{"compound": "TiPtSSe₃", "space_group": "Pm", "system": "(100)-plane biaxial strain: +1.5%", "method": "optB88-vdW", "mean atomic volume [Å³ per atom]": 22.0}
{"compound": "Cu₂HgPbS₂Te₂", "space_group": "Fmm2", "method": "PET-MAD-S 1.6 (machine-learned potential)", "mean atomic volume [Å³ per atom]": 26.5}
{"compound": "laitakarite (Bi₄Se₃)", "expt.": "volume 30.08 Å³/atom (diffraction)", "method": "DFT (LDA)", "mean atomic volume [Å³ per atom]": 29.0}
{"compound": "SrCuAsF", "space_group": "P4/nmm", "method": "SevenNet-0 (machine-learned potential)", "mean atomic volume [Å³ per atom]": 18.6}
{"compound": "Y2TiInN", "space_group": "P4/mmm", "method": "SevenNet-0 (machine-learned potential)", "mean atomic volume [Å³ per atom]": 20.1}
{"compound": "PdCdF6", "space_group": "R-3", "expt.": "volume 13.40 Å³/atom (diffraction)", "method": "DFT (LDA)", "mean atomic volume [Å³ per atom]": 12.5}
{"compound": "SrZnO₂", "space_group": "R3̄m", "system": "(0001)-plane biaxial strain: -1.2%", "expt.": "unstrained SrZnO2 (Pnma): volume 13.90 Å³/atom (diffraction)", "method": "DFT-PBEsol", "mean atomic volume [Å³ per atom]": 18.1}
{"compound": "TaNbAsP", "space_group": "Pmm2", "system": "(001)-plane biaxial strain: -1%", "method": "HSE12s", "mean atomic volume [Å³ per atom]": 16.2}
{"compound": "Hf₇ZrAl₄", "space_group": "Cm", "method": "HISS", "mean atomic volume [Å³ per atom]": 20.5}
{"compound": "Ni₂Si₃", "space_group": "P6₃/mmc", "method": "DFT-HSE06", "mean atomic volume [Å³ per atom]": 12.8}
{"compound": "CdHgO2", "space_group": "P63/mmc", "expt.": "CdHgO2 (C2/m): volume 15.04 Å³/atom (diffraction)", "method": "DFT-PBEsol", "mean atomic volume [Å³ per atom]": 16.5}
{"compound": "GaP", "space_group": "P6₃/mmc", "expt.": "GaP (F-43m): volume 20.24 Å³/atom (diffraction)", "method": "optB88-vdW", "mean atomic volume [Å³ per atom]": 17.9}
{"compound": "Ir₂CoNi", "space_group": "I4̄m2", "method": "DFT-r2SCAN", "remark": "doubtful: a missing or small moment may come from starting with too little spin, or none", "mean atomic volume [Å³ per atom]": 12.3}
{"compound": "vacancy-ordered double perovskite Cs₂ZrBr₆", "method": "DFT-PBEsol", "mean atomic volume [Å³ per atom]": 35.0}
{"compound": "Bi₂O₂S", "space_group": "Pnnm", "system": "under 12 GPa", "method": "DFT-r2SCAN", "mean atomic volume [Å³ per atom]": 16.0}
{"compound": "ZrTi₂Si₂", "space_group": "P4/mbm", "method": "DFT-HSE06", "mean atomic volume [Å³ per atom]": 16.1}
{"compound": "SrMnCuP₂", "space_group": "I4̄m2", "method": "DFT-HSE06", "remark": "not the ground state; doubtful", "mean atomic volume [Å³ per atom]": 19.1}
{"compound": "K₂AgCuTe₂", "space_group": "P6̄m2", "method": "mBEEF", "mean atomic volume [Å³ per atom]": 30.9}
{"compound": "Ba₂Au₄ZnGaIn₂", "space_group": "C222", "system": "(001)-plane biaxial strain: +2%", "method": "DFT-HSE06", "mean atomic volume [Å³ per atom]": 25.3}
{"compound": "Ti₄IrAg", "space_group": "P4/mmm", "method": "DFT-r2SCAN", "mean atomic volume [Å³ per atom]": 16.3}
{"compound": "Mg2C3", "space_group": "C2/m", "method": "rev-vdW-DF2", "mean atomic volume [Å³ per atom]": 10.8}
{"compound": "YHfGa₆", "space_group": "P4/mmm", "method": "DFT-PBEsol", "mean atomic volume [Å³ per atom]": 17.5}
{"compound": "BaSrPdAg", "space_group": "Amm2", "system": "(001)-plane biaxial strain: -1%", "method": "DFT-PBEsol", "mean atomic volume [Å³ per atom]": 29.4}
{"compound": "Cs2MgH4", "space_group": "I4/mmm", "expt.": "Cs2MgH4 (Pnma): volume 23.59 Å³/atom (diffraction)", "method": "r2SCAN+D4", "mean atomic volume [Å³ per atom]": 19.1}